Computed values

Calculations on Ba2SrV2O8 (R-3m) with r²SCAN+D3(BJ) yield a mean atomic volume of 15.2 Å³ per atom.

With SCAN+rVV10, we obtain for orthorhombic PbSnSrTe₃ (#44) a mean atomic volume of 34.5 Å³ per atom.

With PBEsol, we obtain for fluorite-type PtSn2 (Fm-3m) (+2% biaxial strain in the (111) plane) a mean atomic volume of 22.8 Å³ per atom. Experimentally, unstrained PtSn2 (Fm-3m) has a volume of 22.25 Å³/atom (diffraction).

With HSE03, we obtain for hexagonal AsHf₄N₂Sb (#187) a mean atomic volume of 16.0 Å³ per atom.

With PET-OMAD-S (machine-learned potential), we obtain for rhombohedral CY₃ (#167) a mean atomic volume of 24.0 Å³ per atom.

With TM, we obtain for GaAl4P5 (I-4) (+0.5% biaxial strain in the (110) plane) a mean atomic volume of 20.3 Å³ per atom.

With PBEsol, we obtain for BaPdAs2 (Cmcm) a mean atomic volume of 22.7 Å³ per atom.

Calculations on tetragonal AlCMn₄ (#97) with MS-B86bl yield a mean atomic volume of 9.9 Å³ per atom.